Sr2CoRu3Si4 [P-4m2] / r2SCAN meta-GGA / average volume per atom: 17.9 Å³ per atom
In5As3Se3 [P31m] / r2SCAN meta-GGA / average volume per atom: 29.7 Å³ per atom
Fe₄SrKAs₄ [P4/mmm] / r2SCAN meta-GGA / average volume per atom: 20.8 Å³ per atom
Zr5Al4 [P63/mcm] / r2SCAN meta-GGA / average volume per atom: 19.9 Å³ per atom
W₈Cu₃Y₄KO₃₂ [C2] / HSE06 hybrid DFT / average volume per atom: 12.8 Å³ per atom
BaLi₂SiTe₄ [I4̄2m] / HSE06+D3 / average volume per atom: 29.2 Å³ per atom
Bi₂Yb [Cmcm] / r2SCAN+rVV10 / average volume per atom: 29.2 Å³ per atom
HoVO4 [I41/amd] / r2SCAN meta-GGA / average volume per atom: 13.1 Å³ per atom [lab value: volume 13.30 Å³/atom (diffraction)]
Nb3Se2 [I4/mmm] / vdW-DF-cx / average volume per atom: 19.1 Å³ per atom
Al₄Co₅Ge [P4/mmm] / r2SCAN meta-GGA / average volume per atom: 11.5 Å³ per atom
Ba3ZnO4 [C2/c], no spin / r2SCAN+rVV10 / average volume per atom: 18.7 Å³ per atom
Bi₃GeS₆ [R3̄] / HSEsol / average volume per atom: 25.2 Å³ per atom